First-principles data

1. BaAlSnH [P3m1]: DFT-PBEsol V/N 23.4 Å³/atom
2. Hf2N2Se [P-3m1]: DFT-r2SCAN V/N 15.0 Å³/atom
3. Nb2MoS6 [Cm]: r2SCAN+D3(BJ) V/N 18.8 Å³/atom
4. AlGa2InP4 [P-4m2]: TM V/N 21.4 Å³/atom
5. LaPdHgGa2 [I-4m2]: DFT (LDA) V/N 19.9 Å³/atom
6. GaAg2Ti3 [P4/mmm]: DFT-r2SCAN V/N 16.3 Å³/atom
7. ZnKP [P6_3/mmc]: DFT-PBEsol V/N 23.5 Å³/atom [experimental value: volume 24.48 Å³/atom (diffraction)]
8. ZnCd3Te4 [P-4m2]: DFT-PBEsol V/N 32.6 Å³/atom
9. AlBNP [P3m1], -1% [1-100] uniaxial strain: PET-MAD-S 1.6 (machine-learned potential) V/N 11.4 Å³/atom
10. Cr2AgScO8 [I-4m2], external pressure of 5 GPa: DFT-HSE06 V/N 11.9 Å³/atom
11. Fe3V [I4/mmm]: DFT-PBEsol (remark: doubtful) V/N 11.3 Å³/atom
12. Ba2SrCaS4 [P2/m], +2.25% uniaxial strain along [100]: sX-LDA V/N 28.0 Å³/atom
13. Ir2HfTiY [I-4m2]: PET-OMat-S (machine-learned potential) V/N 20.7 Å³/atom
14. GaZnYMg [F-43m]: DFT-r2SCAN V/N 20.0 Å³/atom
15. AlGa3N2As2 [P3m1]: DFT-r2SCAN V/N 16.7 Å³/atom
16. Ga3AlAg6La2 [P-6m2]: DFT-PBEsol V/N 19.7 Å³/atom
17. In3AlP3As [Pm]: DFT-r2SCAN V/N 24.9 Å³/atom
18. Cs2PtCl2Br2 [Pmm2], -1% biaxial strain in the (001) plane: HISS V/N 39.5 Å³/atom
19. LaCsTe2 [R3m], +2.4% [11-20] uniaxial strain: DFT-r2SCAN V/N 44.5 Å³/atom
20. Mo2Nb [Cmmm]: PET-OMAD-S (machine-learned potential) V/N 16.0 Å³/atom
21. Zn3Hg4CdTe8 [R3m]: Stillinger-Weber (force field) V/N 31.6 Å³/atom
22. PdAu2In2 [P-3m1]: DFT-r2SCAN V/N 20.5 Å³/atom
23. InRu3Ti4 [P4/mmm]: DFT-r2SCAN V/N 15.4 Å³/atom
24. PtCo3N [Pm-3m], +2% equibiaxial strain in (001): DFT-PBEsol V/N 10.8 Å³/atom